First-principles data

rock-salt ZrN (Fm-3m)
functional: linear response in r2SCAN
electron-phonon coupling constant λ (r2SCAN): 0.84
measured: electron–phonon coupling constant = 0.627 (by McMillan's formula from the critical temperature)

Sr4Rh3C5 (C2/m), wavelength: 555, thickness: 200
functional: PBEsol, from the optical spectrum
Drude plasma frequency: 2.05 eV

Y3Ni6Al2 (Im-3m)
functional: first-order quasi-harmonic phonons in HSE06 (with r2SCAN's k-mesh correction)
HSE06 volume at room temperature including vibrational effects: 16.23 Å³/atom
HSE06 share of the thermal expansion from γ > 0 modes offset by γ < 0 modes at room temperature: 0.00 %
measured: volume = 16.10 Å³/atom (diffraction)

Ag2SiO3 (Cmc2_1)
functional: DFT-r2SCAN
mass per unit volume: 5.86 g cm⁻³
formation energy ΔE_cp relative to the most competing phases: 54 meV/atom
E_coh: 4.69 eV atom⁻¹
measured: Ag2SiO3 (orthorhombic, P212121): density = 6070 kg/m³, or 6.07 g/cm³

Ca4Au5Ge3 (Cm)
functional: DFT-r2SCAN
bulk modulus B: 76 GPa

Mg4CdSe5 (R3m), (11-20) surface plane
functional: DFT-r2SCAN
ionization potential: 6.18 eV

SrZrP2 (R-3m)
functional: HSEsol
ΔE_f: -1.39 eV atom⁻¹

HfTiZnN (Cmcm)
functional: DFT-r2SCAN
mass per unit volume: 9.30 g cm⁻³
formation energy ΔE_cp relative to the most competing phases: -13 meV/atom
E_coh: 5.51 eV atom⁻¹
total DOS at the Fermi energy: 0.44 per eV per atom

CaCoN (P42/mmc), (101) surface
functional: DFT-r2SCAN
ionization potential: 2.85 eV

C6O2N4F6 (P21/c), (011) surface
functional: r2SCAN+rVV10
γ_surf: 0.13 J/m^2

NbAu (P4/nmm), (110) surface plane
functional: DFT-r2SCAN
E_vac − E_F: 4.68 eV

cubic CdS (F-43m)
functional: r2SCANh
theoretical bandgap: 2.13 eV
measured: band gap = 2.42 eV (sphalerite, 298 K)